We ran HSE06 on r2SCAN+rVV10 geometries on polar orthorhombic (Pca21) HfO2 with Mn on 6.25% of the cation sites and compensating vacancies on 3.12% of the O sites (stress-free, one quasi-random Hf30Mn2O62 cell) (remark: not checked against measurements) and found that its calculated electronic band gap (counting any defect levels) is 3.60 eV.
We ran LAK on r2SCAN geometries on an In atom (neighbours O at 2.04, 2.05, 2.10 and 2.28 Å; nearest metal Ga at 3.07 Å; 2.33 Å from the defect) at an O vacancy holding one H (charge 0; as H on metal; the missing O was bonded to 3 In and 1 Ga; nearest metals In at 1.6 Å, Ga at 2.2 Å, In at 2.3 Å, In at 3.3 Å and Ga at 3.6 Å) in amorphous In-Ga-O with In:Ga = 1:1 (remark: a learned potential made the glass; this form is never the stable one in HSE06) and found that its Ns↑ − Ns↓ in the atom's PAW sphere is 0.023 electrons, its p-orbital spin population in the atom's PAW sphere is 0.034 electrons and its local d spin magnetization in the PAW sphere is 0.013 electrons.
When CCHC(C)CO(a) → CCHCC(a) + CO(a) on the ruthenium (101̄1) surface is calculated with optB88-vdW//rev-vdW-DF2 (remark: the same calculation in rev-vdW-DF2 missed its lab check), the Ea from the adsorbed reactant is 0.51 eV.
When ZrCp(NMe2)3 adsorbed on bare InP(110) (molecularly adsorbed at 0.68 per nm²) is calculated with r2SCAN+rVV10, the shortest bond from adsorbate Zr to surface P is 3.17 angstrom, the shortest bond from adsorbate N to surface In is 2.25 angstrom, the largest Δd(Zr-N) on adsorption is 0.299 angstrom, the largest Δd(Zr-C) on adsorption is -0.059 angstrom and the largest Δd(C-N) on adsorption is 0.029 angstrom.
When gaseous Ru(acac)2 (name: bis(acetylacetonato)ruthenium) is calculated with B2GP-PLYP-D3(BJ)//ωB97X-D3(BJ) (remark: not checked against measurements), the VIE is 6.71 eV, the ionization energy (adiabatic) is 6.43 eV, the electron affinity E(optimized neutral) − E(optimized anion) is 1.32 eV and the anion VDE is 1.33 eV.
We ran r2SCAN+rVV10//rev-vdW-DF2 on the elementary step CH₃CHCH₂* → CH₂CHCH₂* + H* on CH₃C-covered Rh(111) with 4.0 preadsorbed CH₃C per nm² (supercell area of 1.01 nm²) (remark: the same calculation in rev-vdW-DF2 missed its lab check on clean surfaces' barriers; any barrier to entering the layer is left out; the slab's lower magnetic state isn't used) and found that its ETS − E(gas-phase reactant) is -0.92 eV.
We ran r2SCAN meta-GGA on substitutional Mg on the Si site adjacent to a C interstitial in 4H-carborundum (4H polytype, charge -2, Cs symmetry, local vibrational mode: the 2nd highest of 3, mainly a stretch of Si-C) (remark: may lie within the host's longitudinal optical band) and found that its wave number within the harmonic approximation is 975 cm-1, its ω_harm (¹²C → ¹³C at the defect's C) is 967 cm-1 and its wavenumber ν̃ in the harmonic approximation (C-13 replacing one C-12 atom 1.33 Å away from the defect's C) is 967 cm-1.
When the reaction N-H* + APTES → N-Si(OEt)2(C3H8N)* + EtOH (APTES = (3-aminopropyl)triethoxysilane) on amorphous Si3N4 with 4.3 NH2 and 4.3 NH per nm² (1.16 nm² cell) is calculated with optB88-vdW//r2SCAN+rVV10 (remark: r2SCAN+rVV10 missed its lab check on barriers; a higher saddle may lie on the way; its edge-sharing tetrahedra may be unusually reactive; one patch of a glass that a learned potential made; the slab has a lower form), the ETS relative to the separated reactants is -0.05 eV.
When substitutional Ti on the Dy site in bixbyite dysprosium sesquioxide (Wyckoff 8a site, 6-fold coordinated by O, mean neighbour distance 2.28 Å) is calculated with HSE06 hybrid DFT (remark: this method missed its lab check), the most positive stable charge is 1 e.
We ran r2SCAN-D4/SMD//B3LYP-D4 with no outer waters on the aqueous conversion of [Sn(C3H4N2)(OH)(H2O)2]⁺ (distorted seesaw, singlet, ligand bound by 1 ring N, protonated at ring N) to [Sn(C3H4N2)(OH)(H2O)]⁺ (trigonal pyramidal, singlet, ligand bound by 1 ring N, protonated at ring N) (balanced by liquid water; ligand, in any protonation state: pyrazole) (remark: not checked against measurements) and found that its standard Gibbs free energy change at 25 °C is -3.0 kJ/mol.
We ran transition-state theory on r2SCAN+rVV10 on PH3 adsorbed on methylated amorphous SiO2 (a model of SiOCH), with 2.8 Si-CH3 and 1.4 OH per nm² (1.45 nm² cell) (remark: not checked against measurements; one patch of a glass that a learned potential made; the slab may have a lower form) and found that its molecular desorption activation energy from the local Arrhenius slope at 250 °C is 0.29 eV, its log10 of the attempt frequency for molecular desorption in s⁻¹ at 250 °C is 14.4, its log10 of the molecular desorption rate constant in s⁻¹ at 150 °C is 10.9, its log10 of the molecular desorption rate constant in s⁻¹ at 250 °C is 11.6, its log10 of the molecular desorption rate constant in s⁻¹ at 350 °C is 12.0 and its log10 of the molecular desorption rate constant in s⁻¹ at 450 °C is 12.3.
When the gas-phase reaction Cr(C2H4)(CO)5 → Cr(CO)5 + C2H4 is calculated with PBE0-D3(BJ) (remark: this method missed its lab check), the bond-breaking enthalpy at 298 K is 116.2 kJ/mol and the molar reaction entropy Δ_rS_m at 298 K and 1 bar is 164 J/(mol K).
We ran DLPNO-CCSD(T)/CBS//B3LYP-D4 plus ωB97M-V/SMD solvation on aqueous-phase scission of the boron–nitrogen bond in B(OH)₂-NHSiH₃ (a molecular model for SiBN) by the OH⁻ ion (3 added explicit waters, c(etchant) = 1 mol/L, along the associative path) (remark: this method missed its lab check) and found that its G_rel of the product complex (25 °C, reference: infinitely separated reactants) is -19.5 kJ/mol.
When an isolated pair of neutral Al and Fe atoms (lowest electronic state found, spin-unrestricted) is calculated with scalar-relativistic CCSD(T) (remark: less sure, as one determinant describes the pair poorly; unlike r2SCAN's), the net number of unpaired spins at a separation of 1.2 Å is 1 and the net number of unpaired spins at a separation of 1.3 Å is 1.
We ran scalar-relativistic PBE0 on an isolated pair of neutral Pb and Bi atoms (lowest electronic state found, head-on collision, by centre-of-mass energy) (remark: not checked against measurements) and found that its r_min(E = 300 eV) is 1.093 angstrom, its r_min(E = 1000 eV) is 0.830 angstrom and its r_min(E = 3000 eV) is 0.617 angstrom.
When polar orthorhombic (space group No. 29) ZrO₂ co-substituted with Gd (6.25% of cation sites) and Ti (3.12% of cation sites) plus compensating O-site vacancies (1.56% of O sites) (σ = 0, Zr₂₉Gd₂TiO₆₃ SQS (one configuration), homogeneous P reversal through Pbcm, O anions traversing the metal planes) is calculated with HSE06 on r2SCAN+rVV10 geometries (remark: 4f levels left out), the calculated electronic band gap (at the transition state) is 4.66 eV.
We ran r2SCAN meta-GGA on an O atom (bonded to 1 Ga and 2 Zn; 3.55 Å from the defect) at an O vacancy holding one H (charge +1; as H on metal; the missing O was bonded to 2 Ga and 1 Zn; nearest metals Ga at 1.8 Å, Ga at 2.1 Å, Ga at 3.2 Å, Zn at 3.4 Å and Zn at 3.4 Å) in amorphous In-Ga-Zn-O (In:Ga:Zn = 1:1:2) (remark: not checked against measurements; a learned potential made the glass; includes a lasting rearrangement of the glass; without the cell's charged background, about 0.2 eV higher per unit of positive charge; with the core hole its sign may differ) and found that its O 1s binding energy shift without final-state effects, relative to the O average in the defect-free film is -0.62 eV and its O 1s BE shift (initial state only, same atom, defective minus pristine) is -0.04 eV.
We ran LAK on Si on Hf's site in a stack of monoclinic HfO2(001) between Ti3AlC(001) electrodes (2.9 Å from the electrode's outer plane at interface 1, at a site bonded to 6 O, 7.5×10¹³ per cm²) (remark: one site in one model) and found that its defect-induced gain in Bader electrons of the electrode is 0.09 and its Bader partial charge of Si is 3.34 e.
When the reaction Al-O + HF → Al-F + H-O of one molecule with one Al-O bond in Zr₂Al₂O₇ in non-crystalline form (at a representative 2 Å Al–O bond, with the attacked Al coordinated by 6 O, and the leaving O by 2 Al and 1 Zr at 98° and 126° to that bond) is calculated with r2SCAN+rVV10 (remark: a learned potential made the glass; other bonds change too; the molecule falls apart with no barrier), the zero-point energy correction to the reaction energy (relative to the free gas and the empty glass) is 0.14 eV.
We ran GGA-PBEsol on the band of the Al-O stretch of OH bonded to two Al (mixed with the bend of OH bonded to two Al; 2 modes per cell) at the reacting site after the step O-H* + O-MoF5* → (O)2MoF4* + HF (earlier: MoF6 binds at O-H and loses F as HF) on α-Al₂O₃(0001) (hydroxylated, bridging OH: 15.3 nm⁻²) (1.4 nm² surface cell) (remark: the product may have lower forms) and found that its mean length of the bonds involved in the stretch is 1.804 angstrom.
We ran r2SCAN meta-GGA on Si-site W at the (110) twin boundary in NiSi (MnP structure type) (on a Si site at a distance of 1.9 Å from the grain boundary plane, 1 solute atom per 0.68 nm² of boundary) (remark: not checked against measurements) and found that its segregation energy relative to a substitutional site in bulk NiSi (negative = favorable segregation) is -0.60 eV.
When Cu3Au-type VIr₃ is calculated with GGA-PBEsol, the lattice parameter a is 3.794 angstrom. When it is measured, a = 3.81 Å (diffraction).
When substitutional O on the N site in wurtzite aluminium nitride (P6₃mc, hexagonal) (1E20 defects/cm3 of charge -1, O relaxes away from the ideal site, no phonon scattering by carriers, single-mode RTA, 300 K) is calculated with PBEsol (partly with r2SCAN force constants) + T-matrix and Boltzmann transport (remark: the same calculation in r2SCAN missed its lab check on dopants that give free carriers; the defect's scattering is probably a little low), the upper cutoff frequency for 50% of the cumulative phonon thermal conductivity is 5.8 THz and the mean free path below which phonons carry 50% of the heat is 68 nm.
When the reaction AlH2(acac)* → AlH(acac)* + H* on Al-terminated RuAl(100) (acac: acetylacetonate) is calculated with RPBE//rev-vdW-DF2, the Ea from the adsorbed reactant is 0.62 eV and the ETS − E(gas-phase reactant) is -0.82 eV.
We ran scalar-relativistic PBE0 on a single gas-phase pair of neutral Co and Ni atoms (lowest state found, referenced to the free atoms) (remark: not checked against measurements) and found that its pair potential V(r) at r = 0.6 Å is 604.4 eV, its pair potential V(r) at r = 0.7 Å is 336.1 eV, its pair potential V(r) at r = 0.8 Å is 197.1 eV, its pair potential V(r) at r = 0.9 Å is 118.6 eV, its pair potential V(r) at r = 1 Å is 70.54 eV and its pair potential V(r) at r = 1.1 Å is 41.40 eV.
We ran r2SCAN-D4/SMD//B3LYP-D4 with no outer waters on the formation of [Al(C₅H₇O₂)(H₂O)₄]²⁺ and 2 H₂O from [Al(H₂O)₆]³⁺ and C₅H₇O₂⁻ in aqueous solution (ligand, in any protonation state: acetylacetonate) (remark: the same calculation in ωB97M-V/SMD missed its lab check; the method's mean absolute error on like measurements is 8.8 log units) and found that its log10 K_assoc at T = 25 °C is 23.8.
When CH₃NCH₂ on Al/Ir-terminated IrAl(110) is calculated with optB88-vdW//rev-vdW-DF2 (remark: the same calculation in rev-vdW-DF2 missed its lab check), the adsorption energy (negative values indicate binding) is -1.61 eV and the formation energy relative to CH₄(g), NH₃(g) and H₂(g) is 1.44 eV.
We ran r2SCAN+rVV10 on the reaction MoCl5 → MoCl4* + Cl* at a full inhibitor layer of HCOOH (bound by HCOOH → CHO2* + ½ H2; 7.2 per nm²), less one molecule per cell, on bare Mo(110) slab (surface cell area 1.54 nm²) (remark: not checked against measurements; from a constrained structure, not a true saddle; the inhibitors move aside, over an unknown barrier) and found that its ETS relative to the separated reactants is -1.79 eV and its Ea from the adsorbed state is 1.00 eV.
We ran ωB97M-V/SMD//B3LYP-D4 on the aqueous cleavage of the In-N bond of In(OH)F(H2O)-NHIn(OH)2(H2O) (a cluster model of InN) by water (3 further explicit waters, in pure water, hydrolysis) (remark: this method missed its lab check; includes the metal's uptake of water; the metal may hold too few waters; forms with a further bridge, which can be much lower, were left out) and found that its G_rel of the reactant complex (RC) at 25 °C, with the infinitely separated reactants set to zero is -32.7 kJ/mol, its G(TS) − ΣG(isolated reactants) for In–N bond cleavage at 25 °C is 34.9 kJ/mol and its G_rel of the product complex (25 °C, reference: infinitely separated reactants) is -48.4 kJ/mol.
When the reaction Si-N + HF → Si-F + H-N of one molecule with one Si-N bond in silicon-rich hydrogenated amorphous silicon nitride (SiN:H) with 13% H (modelled as Si52N56H16) (at one 1.75 Å bond picked as typical, with the attacked Si bonded to 1 H and 3 N, and the leaving N to 3 Si at angles of 108° and 125° to the bond) is calculated with transition-state theory on r2SCAN+rVV10 (remark: not checked against measurements; the glass is a bond-switching model; may be several orders of magnitude too high; the attacked bond doesn't fully break; no tunnelling or back reaction), the decadic logarithm of the rate coefficient in s⁻¹ for a molecule in the site neighbouring the bond at 25 °C is -7.0 and the reaction rate per bond at 25 °C in equilibrium with a gas reservoir at 1 bar (log10 of the value in s⁻¹) is -7.0.
We ran GGA-PBEsol on the band of the umbrella of SiH3 bonded to Si (one mode per cell) at the reacting site after the step Si2H6(g) → Si2H5* + H* (at the two atoms of one dimer (bare Si and bare Si)) on H/Si(001)-(2×1) (fully covered apart from the reacting sites) (2.4 nm² surface cell) (remark: not checked against measurements; the product may have lower forms) and found that its surface-normal component of the infrared intensity per cell is 6.1 km/mol.
When a single gas-phase pair of neutral O and Kr atoms (spin-polarized (unrestricted), lowest state found) is calculated with scalar-relativistic r2SCAN, the expectation value of the total spin-squared operator S² at r = 2.8 Å is 2.01.